Calculated properties

orthorhombic CoFe₃MnNi₃ [No. 25] (at 6 GPa) was studied in WC, where its net magnetization equals 1.70 μB per atom. Measurements on unstrained BaMoP2O8 (monoclinic yavapaiite-type, C2/m) find an ordered moment of 1.42 μB (for Mo, 1.5 K, neutron powder diffraction). BaMoP2O8 [C2/m] (+1.6% biaxial strain in the (001) plane, other dimensions held) was studied in r2SCAN+rVV10 (remark: doubtful: differences from other cells or methods may come from unequal k-meshes, smearings or other settings), where its largest local spin magnetic moment μ_spin equals 1.758 μ_B. c-zirconium(IV) nitride [No. 220] was studied in LDA, where its average electron effective mass equals 0.34 m0. As measured, LiAlO2 (R-3m) has a = 2.799, c = 14.18 Å and a density of 3.4 g/cm³ (α, theoretical density). Within PBEsol, α-lithium metaaluminate is found to have a cell parameter a of 2.802 angstrom, a unit-cell parameter c of 14.19 angstrom, a crystallographic density Dx of 3.403 g/cm³ and a nearest-neighbor distance averaged over all atoms of 1.961 angstrom. Within r2SCAN+rVV10, a two-dimensional crystal of GeSb₂Se₄ (remark: doubtful) is found to have an E_vac − E_VBM of 4.98 eV. tetragonal CdCoO₂ [No. 115] (-1% axial strain in the [110] direction) was studied in PBEsol, where its mean strain normal to the load axis equals 0.474 %. Within PET-MAD-S 1.6 (machine-learned potential), tetragonal Ge₃MoSi₃W₂ [No. 107] (under biaxial strain of -1% in the (001) plane) is found to have an energy relative to the unstrained structure of 3.713 meV atom⁻¹ and an average in-plane stress (tensile positive) of -4.260 GPa. Within PBEsol, tetragonal ordered InAs₀.₆Sb₀.₄ [No. 119] (-2.4% biaxial strain in (001), no Poisson relaxation) is found to have a nearest-neighbor distance averaged over all atoms of 2.657 angstrom, a d_min(Sb–first shell) of 2.746 angstrom and a largest Sb–ligand distance in the first coordination shell of 2.749 angstrom. Within PBE, Pb2ZrTiO6 [P4/mmm] is found to have a directionally averaged hole effective mass (harmonic mean) of 0.446 m0. In experiments on unstrained TiO2 (rutile, P42/mnm), the highest zone-centre phonon is 826 cm⁻¹ (Raman-active B2g mode). titania-II [No. 60] (+1.6% axial strain in the [001] direction) was studied in PBEsol (remark: without LO-TO splitting), where its highest phonon wavenumber at q = 0 (without LO–TO splitting) equals 800 cm⁻¹. Within LDA, tetragonal N₂VW [No. 123] is found to have a mean density of states in a window of roughly ±0.2 eV centred on EF of 0.804 states/eV per atom and an average electron speed at the Fermi level of 4.218 10⁵ m/s. Within HSEsol, SnGeC2O8 [Cmm2] (on the lattice of SnGeSi2O8) is found to have a calculated direct band gap of 4.534 eV. orthorhombic GdGePd₂ [No. 62] was studied in PBE+U, where its average volume per atom equals 18.9 Å³ per atom. tetragonal BiCoO₂S [No. 99] was studied in PBE (remark: doubtful), where its ΔHf equals -0.72 eV atom⁻¹. Within GFN1-xTB (tight binding), rhombohedral C₅Si₄Zr [No. 160] is found to have a calculated direct band gap of 0.909 eV. Within EAM (force field), CoAg2Al [P3m1] is found to have an average volume per atom of 15.5 Å³ per atom. orthorhombic Co₂RhRu [No. 65] (+1.6% biaxial strain in (001), no Poisson relaxation) was studied in PBEsol, where its mean density of states in a window of roughly ±0.2 eV centred on EF equals 1.403 states/eV per atom, its average electron speed at the Fermi level equals 3.462 10⁵ m/s, its spin polarization near the Fermi level equals -4.50 %, its largest local spin magnetic moment μ_spin equals 0.975 μ_B, its energy relative to the unstrained structure equals 11.60 meV atom⁻¹ and its average in-plane stress (tensile positive) equals 9.612 GPa. Within PBE+U, triclinic Mn₃O₁₈Te₆Tl₂ [No. 2] is found to have a largest local spin magnetic moment μ_spin of 4.610 μ_B. Within PBE+D3(BJ), In3Al4P3As4 [R3m] (at 1.5 GPa) is found to have a directionally averaged hole effective mass (harmonic mean) of 0.272 m0. Within PBE, trigonal Ge₃S₂Se [No. 164] is found to have a lowest zone-center optical phonon frequency (negative if imaginary) of -117.8 cm⁻¹. Within PET-OMat-S (machine-learned potential), trigonal CdS₂TeZn₂ [No. 156] is found to have an average volume per atom of 25.1 Å³ per atom. Within LAK, tetragonal AgBaIn₂Ir [No. 107] is found to have a mean density of states in a window of roughly ±0.2 eV centred on EF of 0.544 states/eV per atom. Within HSE06, CuAu-ordered Ga₀.₅Al₀.₅N (under biaxial strain of +1.5% in the (110) plane) is found to have a calculated direct band gap of 3.984 eV. trigonal CoFe₂Ni [No. 156] was studied in EAM (force field), where its K0 equals 138 GPa.